Au$_{2}$GdSi$_{2}$ (P4/nmm)
functional: HSE
volume: 18.8 Å³/atom
measured: Au2GdSi2 (I4/mmm): volume 18.30 Å³/atom (diffraction)

In$_{4}$AgCo$_{2}$Ti$_{4}$ (P2/m)
functional: GGA-PBEsol
volume: 17.1 Å³/atom

Cu$_{3}$Pt$_{4}$ (I4/mmm)
functional: HSE
volume: 13.8 Å³/atom

ordered Cs$_{1.5}$Rb$_{0.5}$S (P$\bar{4}$m2)
functional: r²SCAN
volume: 43.8 Å³/atom